Simulation summary

B2 TiNi (Pm-3m); revPBE; isotropic modulus of rigidity 30.3 GPa; Young's modulus (isotropic average) 85.2 GPa; Poisson coefficient ν in the isotropic approximation 0.406; c11 172 GPa; c12 142 GPa; c13 142 GPa; vs experimental value: Young's modulus = 83 GPa (austenite), Poisson's ratio = 0.33 (austenite), C11 = 180 GPa (B2), C12 = 150 GPa (B2); TiNi (phase not stated): shear modulus = 27 GPa (parent (austenite) phase)
Cu2MnAl Heusler alloy (Fm-3m, #225); revPBE+D3; net spin moment 0.86 μB/atom; vs experimental value: saturation moment per atom = 0.9 μB (single crystal, 4 K, vibrating sample magnetometer)
monoclinic CePO4; rev-vdW-DF2; cell parameter a 6.480 Å; unit cell dimension b 7.037 Å; c-axis length 8.223 Å; lattice angle β 126.36 °; vs experimental value: b = 7.025 Å (powder X-ray diffraction, on the paper's own axes)
B11 TiAu (P4/nmm); RPBE; mean atomic volume 17.6 Å³/atom; vs experimental value: TiAu (Pm-3m): volume = 17.23 Å³/atom (diffraction)
M'-YTaO4 (P2/c, #13); BEEF-vdW; mean atomic volume 12.7 Å³/atom; vs experimental value: volume = 12.21 Å³/atom (diffraction)
tephroite (Mn2SiO4); r2SCAN+D4; c33 258 GPa; c44 50.6 GPa; c66 41.4 GPa
Ba2YGaTe5 (Cmc21, #36); DFT (r2SCAN); formation energy from the elements -1.55 eV atom⁻¹
zircon-type LuPO4 (I41/amd); PBEsol, at 300 K with vibrations, on the crystal relaxed again in that; mean atomic volume 11.5 Å³/atom; vs experimental value: volume = 11.44 Å³/atom (298 K, diffraction)
Ag7AsS6 (P213, #198); HSE06+D3; calculated Eg^dir 1.56 eV
orthorhombic alpha-CuSCN; AM05; mean atomic volume 16.0 Å³/atom; vs experimental value: volume = 16.53 Å³/atom (diffraction)
alpha-Ge; hybrid DFT (HSE06); cell parameter a 5.682 Å; vs experimental value: a = 5.65 Å (experimental reference value)
full-Heusler Ru2TiSi; hybrid DFT (HSE06); calculated Eg^dir 1.27 eV
Ba3MgTa2O9 (P-3m1, #164); r2SCAN+D3; optical permittivity ε_opt 4.26
marcasite FeTe2 (Pnnm); rVV10; net spin moment 0.00 μB/atom
α-Bi2Mo3O12; DFT-PBE (remark: it relaxed far from the starting structure); formation energy from the elements -1.79 eV atom⁻¹
brownmillerite Sr2Co2O5 (Ima2, #46); rVV10; net spin moment 0.13 μB/atom